DFT results

Compound, Symmetry, System, Functional, Result, expt.
orthorhombic Pt4Ru, "Immm, no. 71", -, DFT (PBEsol), length of lattice vector a 2.749 Å; b 3.871 Å; cell parameter along the c axis 13.77 Å; volumetric mass density 19.97 g/cm^3; avg. NN distance rNN 2.700 Å; minimum nearest-neighbour distance 2.666 Å, -
CdSnO3, R32, "Bi substituting for Sn, 1 in 6", DFT (PBEsol), length of lattice vector a 5.606 Å; cell parameter along the c axis 14.52 Å; mean distance between the dopant and its 6 nearest neighbours 2.240 Å; relative variation of the volume per atom 2.007 %, -
trigonal AlIn5N6, "P3m1, no. 156", "Pb replacing In (site 1 of 5), substituted fraction x = 1/15", DFT (PBE), length of lattice vector a 3.515 Å; cell parameter along the c axis 17.21 Å; mean distance between the dopant and its 4 nearest neighbours 2.234 Å; relative variation of the volume per atom 1.202 %, -
PtCuGaAs, P3m1, -, DFT (PBEsol), length of lattice vector a 3.811 Å; cell parameter along the c axis 5.153 Å; volumetric mass density 10.33 g/cm^3; avg. NN distance rNN 2.522 Å; minimum nearest-neighbour distance 2.510 Å, -
trigonal ordered Hf0.5Zr0.5S2, "P-3m1, no. 164", -, PBE+D3(BJ), length of lattice vector a 3.617 Å; cell parameter along the c axis 22.95 Å, -
rhombohedral In3AlSbAs3, "R3m, no. 160", -, DFT (PBEsol), length of lattice vector a 8.610 Å; cell parameter along the c axis 10.58 Å, -
orthorhombic ZrK2O3, "Pnma, no. 62", "Ba replacing K, substituted fraction x = 1/8", r2SCAN meta-GGA, length of lattice vector a 5.886 Å; b 10.50 Å; cell parameter along the c axis 7.053 Å; mean distance between the dopant and its 6 nearest neighbours 2.754 Å; relative variation of the volume per atom 1.751 %, -
KNbS2, P63/mmc, -, DFT (PBEsol), length of lattice vector a 3.418 Å; cell parameter along the c axis 15.43 Å; volumetric mass density 4.172 g/cm^3; avg. NN distance rNN 2.634 Å; minimum nearest-neighbour distance 2.494 Å, "a = 3.345, c = 16.22 Å"
ScGaS3, R3c, -, DFT (PBE), length of lattice vector a 6.396 Å; cell parameter along the c axis 17.27 Å; volumetric mass density 3.434 g/cm^3; avg. NN distance rNN 2.402 Å; mean nearest-neighbour (NN) distance of scandium for a coordination number of 6 2.577 Å, -
Ba2TiNbO6, P4/mmm, -, DFT (PBE), length of lattice vector a 4.085 Å; cell parameter along the c axis 8.167 Å, -
2H-SiC, P63mc, "Ga substituting for Si, 1 in 18", DFT (PBEsol), length of lattice vector a 3.083 Å; cell parameter along the c axis 5.077 Å; mean distance between the dopant and its 4 nearest neighbours 1.997 Å; relative variation of the volume per atom 1.058 %, -
tetragonal ordered CdS0.5Se0.5, "P-4m2, no. 115", "As replacing Se, substituted fraction x = 1/8", DFT (PBE), length of lattice vector a 4.250 Å; cell parameter along the c axis 6.117 Å; mean distance between the dopant and its 4 nearest neighbours 2.606 Å; relative variation of the volume per atom -0.122 %, -
hexagonal SnSSe, "P63mc, no. 186", "at a (0001) biaxial strain of +0.75%, indices referred to the ordered structure's axes", PBE+D3(BJ), length of lattice vector a 3.779 Å; cell parameter along the c axis 11.84 Å, -
tetragonal Bi2DyO4Cl, "P4/mmm, no. 123", -, DFT (PBE), length of lattice vector a 3.903 Å; cell parameter along the c axis 9.102 Å, "a = 3.855, c = 8.893 Å (diffraction)"
monoclinic Nb2Ta2TiN5, "C2/m, no. 12", -, DFT (PBEsol), length of lattice vector a 9.765 Å; b 4.317 Å; cell parameter along the c axis 6.873 Å; lattice angle β of the conventional cell 134.7 deg, -
Zr3Si3N8, R3, -, DFT (PBEsol), length of lattice vector a 9.185 Å; cell parameter along the c axis 6.699 Å, -
trigonal ordered Mg0.5Zn0.5O, "P3m1, no. 156", "Cl replacing O (next to 3 Mg and 1 Zn), substituted fraction x = 1/18", DFT (PBE), length of lattice vector a 3.345 Å; cell parameter along the c axis 5.284 Å; mean distance between the dopant and its 4 nearest neighbours 2.422 Å; relative variation of the volume per atom 4.419 %, -
tetragonal GeSi5, "I-4m2, no. 119", "B replacing Si (site 1 of 3), substituted fraction x = 1/25", DFT (PBEsol), length of lattice vector a 3.840 Å; cell parameter along the c axis 16.22 Å; mean distance between the dopant and its 4 nearest neighbours 2.084 Å; relative variation of the volume per atom -2.980 %, -
rhombohedral AlZnScO4, "R3m, no. 160", -, DFT (PBEsol), length of lattice vector a 3.214 Å; cell parameter along the c axis 25.23 Å; volumetric mass density 4.444 g/cm^3; avg. NN distance rNN 1.924 Å; minimum nearest-neighbour distance 1.856 Å, -
monoclinic ordered Cd0.5Hg0.5S, "Cm, no. 8", "Cl replacing S (site 1 of 6), doped with 16.7% chlorine", DFT-LDA, length of lattice vector a 21.36 Å; b 4.213 Å; cell parameter along the c axis 6.824 Å; mean distance between the dopant and its 4 nearest neighbours 2.769 Å; relative variation of the volume per atom 4.665 %, -
AlLiF4, -, "(110) surface slab, ca. 9 Å thick", DFT (PBEsol), length of lattice vector a 4.146 Å; b 5.863 Å; avg. NN distance rNN 1.717 Å; thickness between the outermost atoms 8.596 Å, -
monoclinic ordered Hf0.5Ti0.5O2, "C2/m, no. 12", "Bi replacing Ti, doped with 25% bismuth", r2SCAN meta-GGA, length of lattice vector a 12.95 Å; b 3.892 Å; cell parameter along the c axis 6.910 Å; mean distance between the dopant and its 6 nearest neighbours 2.214 Å; relative variation of the volume per atom 5.300 %, -
tetragonal AuAgF4, "I4/mcm, no. 140", "O replacing F, doped with 12.5% oxygen", DFT-LDA, length of lattice vector a 5.503 Å; cell parameter along the c axis 10.37 Å; ⟨dNN⟩ at the dopant site 1.921 Å; relative variation of the volume per atom -2.828 %, -
Ni2AlSb, Pmn21, -, DFT (PBE), length of lattice vector a 3.863 Å; b 5.688 Å; cell parameter along the c axis 5.441 Å; volumetric mass density 7.393 g/cm^3; avg. NN distance rNN 2.482 Å; minimum nearest-neighbour distance 2.424 Å, -